Simulation summary

Q: What does DFT (PBE) give for CrFeCN (P3m1)?
A: The density of states within about 0.2 eV of the Fermi level is 0.718 states/eV per atom, the mean Fermi velocity is 2.336 10⁵ m/s, the spin polarisation near the Fermi level is -18.04 % and the largest spin moment on one atom is 1.355 μB.

Q: What does DFT (PBEsol) give for a nanosheet of TiS$_{2}$?
A: The lowest optical phonon at the zone centre (negative if imaginary) is 178.7 cm⁻¹.

Experiment gives TiO2 (anatase, I41/amd) a smallest direct gap of 3.5 eV.
Task: estimate the DFT (PBE) result for TiO2(B) (C2/m).
Answer: calculated smallest direct gap 2.901 eV

Task: estimate the WC result for WSe$_{3}$ (P6/mmm).
Answer: volume 32 Å³ per atom

As measured, unstrained MgO (Fm-3m) has a refractive index of 1.74 (at 589 nm). As measured, unstrained MgO (cubic, Fm-3m) has an electronic permittivity of 2.964.
Task: estimate the PBEsol+D3(BJ) result for MgO (+2.4% biaxial strain in the (001) plane).
Answer: lowest optical phonon at the zone centre (negative if imaginary) 338.6 cm⁻¹, mean electronic relative permittivity 3.253, long-wavelength refractive index (mean over directions) 1.804 and birefringence (extraordinary less ordinary index) -0.022

Task: estimate the GFN1-xTB (tight binding) result for ordered Sn$_{0.125}$Si$_{0.875}$ (P2$_{1}$/m) (+0.8% uniaxial strain along [001]).
Answer: density of states within about 0.4 eV of the Fermi level 0.132 states/eV per atom, energy relative to the unstrained cell 0.592 meV/atom and uniaxial stress, positive in tension 0.917 GPa

Experiment gives ZrNBr (Pmmn) a = 3.581, b = 4.116, c = 8.701 Å (diffraction, on the paper's own axes).
Q: What does r2SCAN+D3(BJ) give for α-ZrNBr (-1.6% biaxial strain in the (001) plane)?
A: The lattice constant a is 3.553 Å, the lattice constant b is 4.039 Å, the lattice constant c is 8.819 Å, the density is 4.859 g/cm³, the mean distance to the nearest neighbour is 2.328 Å and the shortest distance from Zr to its first shell of neighbours is 2.118 Å.

Q: What does PET-OMat-S (machine-learned potential) give for gamma-Nb$_{4}$N$_{3}$ (I4/mmm) (+3% biaxial strain in the (100) plane, other dimensions held)?
A: The energy relative to the unstrained cell is 39.99 meV/atom and the mean in-plane stress, positive in tension is 15.88 GPa.